Experiment gives CdSe (P63mc) a longitudinal speed of sound of 3.68 km/s (polycrystal, 295 K, ultrasonic pulse-echo), a transverse speed of sound of 1.622 km/s (polycrystal, 295 K, ultrasonic pulse-echo) and a Debye temperature of 181 K. When zinc-blende cadmium selenide is calculated with PET-OMAD-S+D3(BJ) (machine-learned potential), the longitudinal wave velocity of the polycrystalline aggregate is 3.574 km s⁻¹, the shear sound speed (polycrystalline) is 1.528 km s⁻¹ and the Debye temperature from elastic constants is 170.8 K.
We ran PET-OMat-S (machine-learned potential) on La incorporated on the Hf sublattice (site 2 of 2) in Hf<sub>2</sub>GeSiO<sub>8</sub> (space group C2) (1/4 substitution) and found that its substitution energy is 2.99 eV.
We ran PBE on ScInO3 (space group R3c) and found that its electron band mass is 0.40 m_0.
We ran PET-OMat-S+D3(BJ) (machine-learned potential) on Cd incorporated on the Mg sublattice in a sheet of MgH<sub>2</sub>O<sub>2</sub> (1/7 substitution) and found that its substitution energy is 3.85 eV.
When a neutral N interstitial in TaNbCN (space group R3m) (28-atom cell) is calculated with PBEsol, the DOS near E<sub>F</sub> (about ±0.4 eV) is 0.334 states/eV per atom.
When Ta incorporated on the Ti sublattice in TiNbB<sub>2</sub> (space group Amm2) (1/7 substitution) is calculated with LDA (remark: doubtful: it includes the strain energy of another functional's geometry), the substitution energy is -0.04 eV.
When rock-salt scandium bismuthide (001) (8.9 Å thick film) is calculated with PBEsol, the electron work function is 4.08 eV.
When the (11-20) surface of Cd2Zn3S5 (space group R3m) (5.9 Å film) is calculated with PBEsol, the valence band maximum below the vacuum level is 6.10 eV.
When Si substituting for As in NbAsO5 (space group P4/nmm) (1 in 4) is calculated with r2SCAN, the substitution energy is -2.97 eV.
When Ge incorporated on the N sublattice (next to 4 Ga) in Ga<sub>2</sub>AlN<sub>3</sub> (space group I-4m2) (1/15 substitution) is calculated with PBEsol, the a-axis lattice constant is 3.227 angstrom, the cell parameter along the c axis is 13.41 angstrom, the doped-site bond distance d<sub>avg</sub>, averaged over the 4 nearest neighbours is 2.279 angstrom and the relative change in volume per atom is 5.240 %.
When aluminum is calculated with PBE (remark: doubtful), the DOS near E<sub>F</sub> (about ±0.4 eV) is 0.375 states/eV per atom.
When SnSb<sub>2</sub>Te<sub>4</sub> (space group R-3m) is calculated with rev-vdW-DF2 (remark: doubtful: the gap is so narrow that the bands may be crossed or inverted), the calculated minimum direct energy gap is 0.086 eV.
We ran PBEsol on YSeH (11-20) (space group P-6m2) (5.7 Å thick film) and found that its valence band maximum below the vacuum level is 4.34 eV.
We ran AM05 on a neutral Se vacancy in rock-salt lead(II) selenide (calculated in a cell of 32 atoms) (remark: doubtful: the moment doesn't fit the electron count, so bands are partly filled on this k-mesh) and found that its net spin magnetic moment per cell is 0.750 μ_B and its largest local spin magnetic moment μ<sub>spin</sub> is 0.042 μ_B.
When PdNiSi<sub>2</sub> (space group Pmn2<sub>1</sub>) is calculated with PBEsol, the DOS near E<sub>F</sub> (about ±0.2 eV) is 0.293 states/eV per atom.
We ran PBEsol on Cd<sub>6</sub>Te<sub>5</sub>Se (10-10) (space group P31m) (6.9 Å thick film) and found that its valence band maximum below the vacuum level is 5.55 eV.